Computed values

According to DFT (r2SCAN), Li2PbGeSe3S (space group Cm) (remark: doubtful) has a hole mass (harmonic mean over directions) of 0.601 m_e.
According to GW (G0W0 from HSE06), BeZn₃S₄ (space group #215) has a theoretical band gap of 4.53 eV.
According to DFT (LDA), BaAu2Ga2 (space group I4/mmm) has a density of states within about 0.2 eV of the Fermi level of 0.571 states/eV per atom.
According to optB88-vdW, ZrV₂C (space group #63) has a density of states within about 0.2 eV of the Fermi level of 0.801 states/eV per atom.
According to PET-OMat-S (machine-learned potential), Al5P4As (space group I-4) (remark: without LO-TO splitting) has a highest zone-center phonon of 423 cm-1.
According to PET-MAD-S 1.6 (machine-learned potential), Cs₂Rb₂CdP₂ (space group #166) has a bulk modulus of 14 GPa.
At the hybrid DFT (HSE06) level, Ge5SSeTe3 (space group Cm) shows a formation energy of -0.09 eV/atom.
At the DFT (r2SCAN) level, MoMnIrNi (space group #47) (remark: doubtful) shows a lowest optical phonon at the zone centre (negative if imaginary) of 138.8 cm⁻¹.
According to DFT-PBEsol, Na₄AuIBrCl (space group #10) (-1.6% uniaxial strain along [001]) has a lowest optical phonon at the zone centre (negative if imaginary) of 30.79 cm⁻¹, a mean electronic relative permittivity of 3.781 and a long-wavelength refractive index (mean over directions) of 1.944.
At the DFT-PBEsol level, Pb₈SSe₃Te₄ (space group #166) (remark: without LO-TO splitting) shows a highest zone-center phonon of 150 cm-1.
At the MACE-MPA-0 (machine-learned potential) level, scheelite CaWO₄ (-2% uniaxial strain along [001]) shows a volume of 13.6 Å³/atom. In experiments on unstrained CaWO4 (I41/a), the volume is 13.02 Å³/atom (298 K, diffraction).
According to hybrid DFT (HSE06), Rb3Cr3Te5S (space group Cm) has a mean distance from S to its 3 nearest neighbours of 2.514 Å and a mean distance from Te to its 3 nearest neighbours of 2.790 Å.